Simulation summary

PBEsol gives CsMgCl3 (space group P63/mmc) a theoretical smallest direct gap of 5.226 eV. In experiments on it, the band gap is 8.5 eV.

WC predicts that zircon-type ScPO4 (space group I41/amd) (-1% biaxial strain in the (001) plane) has a theoretical smallest direct gap of 4.843 eV.

r²SCAN predicts that 2H-SiC (+2% biaxial strain in the (11-20) plane, other dimensions held) has a theoretical smallest direct gap of 4.368 eV. Experimentally, unstrained SiC (3C, F-43m) has a smallest direct gap of 6.0 eV (298 K).

HSE06@PBE predicts that In4Ga4SSe7 (space group P3m1) has a theoretical smallest direct gap of 1.188 eV.

PBE gives TlGeI3 (space group P21/m) a theoretical smallest direct gap of 2.042 eV.

GW (G₀W₀@PBE) gives MgZnO2 (space group P4/mmm) (-4.5% uniaxial strain along [100]) a theoretical smallest direct gap of 4.597 eV. Experimentally, MgZnO2 (alloy, P63mc) has a band gap of 4.5 eV (film).

PBE predicts that In2PAs (space group P3m1) (-1.5% uniaxial strain along [0001], other dimensions held) has a theoretical smallest direct gap of 0.268 eV.

HSE06 gives a nanosheet of GeSb2Te4 (+2% uniaxial strain along a shortest lattice vector) a theoretical smallest direct gap of 0.620 eV.

RPBE+D3 gives MgZnSe2 (space group P3m1) (+2.25% uniaxial strain along [11-20], other dimensions held) a theoretical smallest direct gap of 1.603 eV.

GFN1-xTB (tight binding) gives SiGe (space group Cm) (+1.6% biaxial strain in the (010) plane, other dimensions held) a theoretical smallest direct gap of 0.751 eV.

PBEsol predicts that Y3Sc3InN7 (space group R3m) (+1.5% biaxial strain in the (0001) plane, other dimensions held) has a theoretical smallest direct gap of 0.902 eV.

LDA predicts that Cd2Hg2ZnTe5 (space group R3m) (remark: doubtful: the gap is so narrow that the bands may be crossed or inverted) has a theoretical smallest direct gap of 0.065 eV.

HSE06 gives a nanosheet of SnSe2 (+6% biaxial strain in its plane) a theoretical smallest direct gap of 1.858 eV.

PBEsol gives GeSi3 (space group P3m1) a theoretical smallest direct gap of 0.615 eV.

r²SCAN predicts that Sc3In2N5 (space group R-3m) has a theoretical smallest direct gap of 2.270 eV.

PBEsol gives InGaO3 (space group R3c) (+3% uniaxial strain along [0001]) a theoretical smallest direct gap of 1.625 eV. Experiment gives unstrained InGaO3 (β-Ga2O3 type, C2/m) a band gap of 3.3 eV (approximate).

HSE06@PBE predicts that Sr3ZrSn2O9 (space group Cmmm) has a theoretical smallest direct gap of 4.325 eV.

PBE predicts that SiC4 (space group R3m) has a theoretical smallest direct gap of 2.602 eV.

PBE gives InAlPAs (space group R3m) a theoretical smallest direct gap of 0.629 eV.

PBE gives TaNbO5 (space group Cmmm) a theoretical smallest direct gap of 1.320 eV.

r²SCAN gives ZnSiO3 (space group R32) a theoretical smallest direct gap of 4.398 eV.

PBE0@PBE gives Si3Ge5 (space group P-43m) (-1% biaxial strain in the (001) plane) a theoretical smallest direct gap of 1.594 eV.

HSE06 predicts that Na4FeO3 (space group Cc) (spins alternating (001) planes) has a theoretical smallest direct gap of 2.751 eV and a largest spin moment on one atom of 3.586 μB.

MS2 predicts that Ga5Al3N8 (space group Cm) (Cm order with 58% unlike pairs) has a theoretical smallest direct gap of 2.657 eV.